Simulation summary

crystal  symmetry  method  cell volume per atom [Å^3/atom]  expt.
FeCoPt2  Pmmn, #59  r2SCAN+rVV10  13.4  -
Na2SnTeO6  P21/c  r²SCAN  11.4  volume = 11.35 Å³/atom (diffraction)